First-principles data

## double perovskite barium zinc tungstate, structure from r2SCAN relaxation
an optimally tuned hybrid with spin-orbit coupling results
calculated minimum direct band gap: 5.01 eV

## Pb₇O₄(BO₃)Br₃ (#15), structure from r2SCAN relaxation
PBE0 results
calculated minimum direct band gap: 3.54 eV

## thallium gallium ditelluride (#140)
HSEsol results
calculated minimum direct band gap: 0.76 eV

## strontium magnesium tetrafluoride (#4)
B3LYP results
calculated minimum direct band gap: 9.18 eV

## iodine(I) chloride (#14)
HSE results
remark: it relaxed far from the starting structure
calculated minimum direct band gap: 3.17 eV

## Sr2CuO2Cl2 (I4/mmm)
PBE0 results
calculated minimum direct band gap: 4.32 eV

## CsSmCdSe₃ (#63)
HSE06+D3 results
remark: 4f levels left out
calculated minimum direct band gap: 3.07 eV
experiment: band gap 2.47 eV (single crystal, (010) face)

## BaSi2O5 (Pnma)
PBE0 results
calculated minimum direct band gap: 7.51 eV

## antifluorite dilithium selenide
r2SCANh results
calculated minimum direct band gap: 4.63 eV

## HgSO4 (Pmn21)
GGA-PBE results
calculated minimum direct band gap: 1.70 eV

## In4(P2S6)3 (P21/c), on the r2SCAN+rVV10 structure
r2SCAN0 results
calculated minimum direct band gap: 3.58 eV

## cubic perovskite caesium tin chloride, after r2SCAN+rVV10 structural relaxation
r2SCAN0 results
calculated minimum direct band gap: 1.75 eV
experiment: band gap 2.83 eV (cubic perovskite, powder, 300 K, UV-visible diffuse reflectance)

## claudetite (arsenious oxide) (#14), after r2SCAN+rVV10 structural relaxation
PBE0 results
calculated minimum direct band gap: 5.96 eV
experiment: band gap 4.0 eV (monoclinic)

## NaB₁₅ (#74), at the HSE06 geometry
QSGW with the vertex results
calculated minimum direct band gap: 0.90 eV

## marcasite-type RuSb2 (Pnnm)
r2SCAN0 results
calculated minimum direct band gap: 1.69 eV
experiment: smallest direct gap 0.79 eV (orthorhombic marcasite-type, single crystal, along c, infrared reflectivity)

## Bi₂Hg₃S₂Cl₈ (#12)
HSEsol results
calculated minimum direct band gap: 4.07 eV
experiment: band gap 3.26 eV (optical measurement)